First-principles data

With PBEsol, we obtain for ZnGeP₂ (space group #25) an onset of the high-absorption region (α ≥ 10/μm) of 1.550 eV, a reflectance R at λ = 589 nm of 34.68 %, a n(589 nm) of 3.752, an imaginary refractive index (589 nm) of 0.627, a n(193 nm) of 1.393 and an imaginary refractive index (193 nm) of 2.637. In experiments on ZnGeP2 (chalcopyrite, I-42d), the refractive index is 3.09.
With HSE06, we obtain for Mg4ZnCdS6 (space group C2) an onset of the high-absorption region (α ≥ 10/μm) of 4.557 eV, a reflectance R at λ = 589 nm of 17.90 %, a n(589 nm) of 2.467, an imaginary refractive index (589 nm) of 0.000, a n(193 nm) of 3.074 and an imaginary refractive index (193 nm) of 1.740.
Calculations on MgGa₂SnO₆ (space group #146) with PBEsol yield an onset of the high-absorption region (α ≥ 10/μm) of 3.759 eV, a reflectance R at λ = 589 nm of 13.46 %, a n(589 nm) of 2.159, an imaginary refractive index (589 nm) of 0.000, a n(193 nm) of 2.423 and an imaginary refractive index (193 nm) of 0.800.
With PBEsol, we obtain for In2GaAlN4 (space group Amm2) (-0.5% uniaxial strain along [100]) an onset of the high-absorption region (α ≥ 10/μm) of 2.480 eV, a reflectance R at λ = 589 nm of 21.39 %, a n(589 nm) of 2.660, an imaginary refractive index (589 nm) of 0.372, a n(193 nm) of 2.309 and an imaginary refractive index (193 nm) of 1.555.
With PBEsol, we obtain for ZnHF (space group Pmn21) an onset of the high-absorption region (α ≥ 10/μm) of 3.016 eV, a reflectance R at λ = 589 nm of 16.58 %, a n(589 nm) of 2.373, an imaginary refractive index (589 nm) of 0.000, a n(193 nm) of 1.758 and an imaginary refractive index (193 nm) of 0.869.
Calculations on K₃Ca₂F₇ (space group #139) with GW (G0W0 from HSE06) yield an onset of the high-absorption region (α ≥ 10/μm) of 11.38 eV, a reflectance R at λ = 589 nm of 2.101 %, a n(589 nm) of 1.339, an imaginary refractive index (589 nm) of 0.000, a n(193 nm) of 1.378 and an imaginary refractive index (193 nm) of 0.000.
Calculations on Sc₄P₂SbAsO₁₆ (space group #71) (uniaxial ε_[010] = +2.4%, ε⊥ = 0) with r2SCAN yield an onset of the high-absorption region (α ≥ 10/μm) of 4.998 eV, a reflectance R at λ = 589 nm of 12.66 %, a n(589 nm) of 2.105, an imaginary refractive index (589 nm) of 0.004, a n(193 nm) of 2.154 and an imaginary refractive index (193 nm) of 0.890.
Calculations on CaZrNb₂O₈ (space group #119) (under +4.5% shear between [110] and [001]) with HSE06 yield an onset of the high-absorption region (α ≥ 10/μm) of 5.889 eV, a reflectance R at λ = 589 nm of 10.99 %, a n(589 nm) of 1.992, an imaginary refractive index (589 nm) of 0.000, a n(193 nm) of 2.775 and an imaginary refractive index (193 nm) of 0.493.
Calculations on N (space group #194) (under 1.5 GPa pressure) with r²SCAN+D3(BJ) yield an onset of the high-absorption region (α ≥ 10/μm) of 7.863 eV, a reflectance R at λ = 589 nm of 3.719 %, a n(589 nm) of 1.478, an imaginary refractive index (589 nm) of 0.000, a n(193 nm) of 1.641 and an imaginary refractive index (193 nm) of 0.000. Measurements on N2 (solid) at ambient pressure find a refractive index of 1.22 (at 488 nm, 60 K).
With r2SCAN, we obtain for Ca₃CdS₄ (space group #47) an onset of the high-absorption region (α ≥ 10/μm) of 3.649 eV, a reflectance R at λ = 589 nm of 18.14 %, a n(589 nm) of 2.484, an imaginary refractive index (589 nm) of 0.000, a n(193 nm) of 2.342 and an imaginary refractive index (193 nm) of 1.700.
Calculations on Y2SiCrO8 (space group I-4) (at 4 GPa) with HSE06 yield an onset of the high-absorption region (α ≥ 10/μm) of 2.283 eV, a reflectance R at λ = 589 nm of 21.71 %, a n(589 nm) of 2.737, an imaginary refractive index (589 nm) of 0.136, a n(193 nm) of 1.893 and an imaginary refractive index (193 nm) of 0.740.
With r²SCAN+D3(BJ), we obtain for AuSi6F5 (space group Cmcm) an onset of the high-absorption region (α ≥ 10/μm) of 1.044 eV, a reflectance R at λ = 589 nm of 18.13 %, a n(589 nm) of 1.867, an imaginary refractive index (589 nm) of 0.950, a n(193 nm) of 1.901 and an imaginary refractive index (193 nm) of 1.038.
With rev-vdW-DF2, we obtain for α-CO (uniaxially strained by -2.4% along [001]) an onset of the high-absorption region (α ≥ 10/μm) of 5.785 eV, a reflectance R at λ = 589 nm of 3.365 %, a n(589 nm) of 1.449, an imaginary refractive index (589 nm) of 0.000, a n(193 nm) of 1.602 and an imaginary refractive index (193 nm) of 0.328. Experimentally, CO (P213) has a refractive index of 1.3 (film, at 632.8 nm, 20 K, laser interferometry).
With ωB97X, we obtain for HfZrSi₂C₄ (space group #156) ((0001) biaxial strain, ε = +3%) an onset of the high-absorption region (α ≥ 10/μm) of 6.207 eV, a reflectance R at λ = 589 nm of 18.36 %, a n(589 nm) of 2.499, an imaginary refractive index (589 nm) of 0.000, a n(193 nm) of 4.080 and an imaginary refractive index (193 nm) of 1.087.
With r2SCAN, we obtain for CaLa₂PbO₆ (space group #148) an onset of the high-absorption region (α ≥ 10/μm) of 3.760 eV, a reflectance R at λ = 589 nm of 13.82 %, a n(589 nm) of 2.184, an imaginary refractive index (589 nm) of 0.000, a n(193 nm) of 2.822 and an imaginary refractive index (193 nm) of 1.257.
Calculations on AgAlGeS4 (space group I-4) (+2% uniaxial strain along [001], other dimensions held) with r2SCAN yield an onset of the high-absorption region (α ≥ 10/μm) of 3.067 eV, a reflectance R at λ = 589 nm of 19.18 %, a n(589 nm) of 2.559, an imaginary refractive index (589 nm) of 0.000, a n(193 nm) of 2.294 and an imaginary refractive index (193 nm) of 1.440.
With HSE06, we obtain for Sr₃PbTi₂O₉ (space group #164) (using the Sr₃PbSn₂O₉ cell parameters) an onset of the high-absorption region (α ≥ 10/μm) of 4.003 eV, a reflectance R at λ = 589 nm of 15.12 %, a n(589 nm) of 2.273, an imaginary refractive index (589 nm) of 0.000, a n(193 nm) of 1.978 and an imaginary refractive index (193 nm) of 0.900.
Calculations on BiPO4 (space group Cmcm) with PBEsol yield an onset of the high-absorption region (α ≥ 10/μm) of 3.867 eV, a reflectance R at λ = 589 nm of 13.64 %, a n(589 nm) of 2.171, an imaginary refractive index (589 nm) of 0.000, a n(193 nm) of 2.333 and an imaginary refractive index (193 nm) of 1.329.
With HSE06, we obtain for MgCd₃SeTe₃ (space group #156) ((0001) biaxial strain, ε = -2.4%) an onset of the high-absorption region (α ≥ 10/μm) of 3.292 eV, a reflectance R at λ = 589 nm of 20.01 %, a n(589 nm) of 2.615, an imaginary refractive index (589 nm) of 0.093, a n(193 nm) of 2.105 and an imaginary refractive index (193 nm) of 2.194.
Calculations on wolframite-type MgMoO₄ with DD-r²SCANH yield an onset of the high-absorption region (α ≥ 10/μm) of 4.856 eV, a reflectance R at λ = 589 nm of 14.36 %, a n(589 nm) of 2.220, an imaginary refractive index (589 nm) of 0.000, a n(193 nm) of 2.492 and an imaginary refractive index (193 nm) of 1.431. Experimentally, MgMoO4 (C2/m) has a refractive index of 1.82 (powder, at 589 nm, least principal value, grain immersion in white light).
With HSE06, we obtain for tetragonal SrSnO₃ (uniaxial ε_[110] = -3.6%, ε⊥ = 0) an onset of the high-absorption region (α ≥ 10/μm) of 5.612 eV, a reflectance R at λ = 589 nm of 9.272 %, a n(589 nm) of 1.876, an imaginary refractive index (589 nm) of 0.000, a n(193 nm) of 2.099 and an imaginary refractive index (193 nm) of 0.220.
Calculations on BaCuCrF6 (space group C2) with PBEsol yield an onset of the high-absorption region (α ≥ 10/μm) of 6.037 eV, a reflectance R at λ = 589 nm of 5.730 %, a n(589 nm) of 1.623, an imaginary refractive index (589 nm) of 0.078, a n(193 nm) of 2.077 and an imaginary refractive index (193 nm) of 0.425.
Calculations on CHN (space group #107) (under 2 GPa pressure) with r²SCAN+D3(BJ) yield an onset of the high-absorption region (α ≥ 10/μm) of 6.622 eV, a reflectance R at λ = 589 nm of 6.795 %, a n(589 nm) of 1.705, an imaginary refractive index (589 nm) of 0.000, a n(193 nm) of 2.320 and an imaginary refractive index (193 nm) of 0.015.
With HSE06, we obtain for CsICl₆ (space group #148) ((0001) biaxial strain, ε = -1.5%) an onset of the high-absorption region (α ≥ 10/μm) of 3.344 eV, a reflectance R at λ = 589 nm of 13.66 %, a n(589 nm) of 2.173, an imaginary refractive index (589 nm) of 0.000, a n(193 nm) of 0.361 and an imaginary refractive index (193 nm) of 1.753.